According to DFT (LDA), tetragonal silver thioaluminate (space group P4̄m2) has a volume of 20.1 Å³/atom. Experiment gives AgAlS2 (P3m1) a volume of 18.14 Å³/atom (diffraction). According to r²SCAN+D3(BJ), orthorhombic Sc₄Se₃SCl₄ (space group Fmm2) (under biaxial strain of +2% in the (001) plane, other dimensions fixed) has a theoretical smallest direct gap of 2.074 eV.